{"compound": "tetragonal GeSi₂", "space_group": "#141", "system": "under uniaxial strain of +1% in the [100] direction", "method": "r²SCAN", "volume [Å³/atom]": 21}
{"compound": "tetragonal KNa₃Pt₂H₄", "space_group": "#115", "method": "WC", "remark": "doubtful", "hole mass (harmonic mean over directions) [m_e]": 5.958}
{"compound": "cubic Ni₄Sn₅Ge₃", "space_group": "#215", "system": "under uniaxial strain of +1.6% in the [001] direction", "method": "PET-OMat-S (machine-learned potential)", "remark": "without LO-TO splitting", "highest zone-center phonon [cm-1]": 202}
{"compound": "monoclinic Y₅Pb₂O₁₂", "space_group": "#12", "method": "SOGGA", "volume [Å³/atom]": 14}
{"compound": "triclinic Ba₄Ge₂SeS₇", "space_group": "#1", "system": "same cell size and shape as Ba₄Si₂SeS₇", "method": "RS-DDH", "calculated smallest direct gap [eV]": 3.659}
{"compound": "tetragonal Mg₆AuGa", "space_group": "#139", "method": "HSE", "calculated band gap [eV]": 0.0}
{"compound": "ZnAl2Se3Te", "space_group": "P1", "method": "rSCAN", "remark": "doubtful: it includes the strain energy of another functional's geometry", "formation energy [eV/atom]": -0.9}
{"compound": "orthorhombic ScIn₂AlN₄", "space_group": "#38", "system": "P = 5 GPa", "method": "r2SCANh", "calculated band gap [eV]": 2.4}
{"compound": "cubic ScAuGe", "space_group": "#216", "system": "under uniaxial strain of -1.6% in the [111] direction", "method": "PET-OMAD-S (machine-learned potential)", "volume [Å³/atom]": 20, "expt.": "unstrained ScAuGe (P63mc): volume 18.34 Å³/atom (diffraction)"}
{"compound": "monoclinic GaB₃Sb₂As₂", "space_group": "#8", "system": "under uniaxial strain of +1% in the [010] direction", "method": "r²SCAN", "energy relative to the unstrained cell [meV/atom]": 1.027, "uniaxial stress, positive in tension [GPa]": 1.798}
{"compound": "orthorhombic GaBAsSb", "space_group": "#25", "method": "r2SCAN-L", "density of states within about 0.2 eV of the Fermi level [states/eV per atom]": 0.031}
{"compound": "rhombohedral graphite (C)", "space_group": "R-3m", "system": "+3.38% shear strain between [1-100] and [11-20]", "method": "r2SCAN+rVV10", "calculated band gap [eV]": 0.0, "expt.": "unstrained C (phase not stated): band gap 5.47 eV (indirect)"}